Computed values

[SevenNet-0 (machine-learned potential)] orthorhombic Cs2AuCuO4 [Amm2, no. 38] (remark: without LO-TO splitting): top zone-centre optical mode = 597 cm⁻¹
[LDA] trigonal ordered Si0.5Ge0.5 [P-3m1, no. 164], -1.5% uniaxial strain along [0001] (remark: without LO-TO splitting): top zone-centre optical mode = 497 cm⁻¹; vs experiment: Si0.5Ge0.5 (diamond-type random alloy, Fd-3m): highest zone-centre phonon 490 cm⁻¹ (film, 300 K, Raman scattering)
[LDA] CuPt-ordered In0.5Ga0.5P [R3m, no. 160], -2% biaxial strain in the (0001) plane (remark: without LO-TO splitting): top zone-centre optical mode = 370 cm⁻¹; vs experiment: unstrained In0.5Ga0.5P (alloy, F-43m): highest zone-centre phonon 372 cm⁻¹ (infrared transmission)
[PET-MAD-S 1.6 (machine-learned potential)] monoclinic Ga2Al3BN6 [Cm, no. 8] (remark: without LO-TO splitting): top zone-centre optical mode = 894 cm⁻¹
[r2SCAN] orthorhombic YHf2Zr [Pmm2, no. 25], +2.4% uniaxial strain along [001] (remark: without LO-TO splitting): top zone-centre optical mode = 167 cm⁻¹
[PBE] orthorhombic LiInOTe [Pmm2, no. 25], -1.5% biaxial strain in the (001) plane (remark: without LO-TO splitting): top zone-centre optical mode = 401 cm⁻¹
[PBEsol] CdInGaO4 [R3m] (remark: without LO-TO splitting): top zone-centre optical mode = 603 cm⁻¹
[r²SCAN+D3(BJ)] hexagonal ordered In0.5Ga0.5S [P-6m2, no. 187] (remark: without LO-TO splitting): top zone-centre optical mode = 351 cm⁻¹
[PBE] layered LiCoO2 [R-3m], +1.5% uniaxial strain along [0001], other dimensions held (remark: without LO-TO splitting): top zone-centre optical mode = 562 cm⁻¹; vs experiment: unstrained LiCoO2 (rhombohedral layered, R-3m): highest zone-centre phonon 595 cm⁻¹ (Raman spectroscopy)
[WC] Sn2SSe [P4/mmm], +0.8% uniaxial strain along [100] (remark: without LO-TO splitting): top zone-centre optical mode = 100 cm⁻¹
[PET-OMAD-S (machine-learned potential)] tetragonal ordered InP0.5As0.5 [P-4m2, no. 115], +4.5% uniaxial strain along [001], other dimensions held (remark: without LO-TO splitting): top zone-centre optical mode = 277 cm⁻¹
[rigid-ion Morse (force field)] tetragonal BaAl2TiO6 [P4/mmm, no. 123] (remark: without LO-TO splitting): top zone-centre optical mode = 856 cm⁻¹
[GFN1-xTB (tight binding)] hexagonal ordered Sn0.5Ge0.5 [P63mc, no. 186], -0.8% uniaxial strain along [11-20] (remark: without LO-TO splitting): top zone-centre optical mode = 238 cm⁻¹
[PBEsol] orthorhombic AlSb [Cmcm, no. 63], +1.5% uniaxial strain along [010] (remark: without LO-TO splitting): top zone-centre optical mode = 258 cm⁻¹; vs experiment: unstrained AlSb (F-43m): highest zone-centre phonon 319 cm⁻¹ (infrared reststrahlen reflectivity)
[PBEsol] tetragonal CuS [P42/mmc, no. 131] (remark: without LO-TO splitting): top zone-centre optical mode = 349 cm⁻¹; vs experiment: CuS (hexagonal covellite, P63/mmc): highest zone-centre phonon 471 cm⁻¹ (film, Raman spectroscopy)
[PET-OMat-S (machine-learned potential)] rhombohedral In4AlN3As2 [R3m, no. 160] (remark: without LO-TO splitting): top zone-centre optical mode = 672 cm⁻¹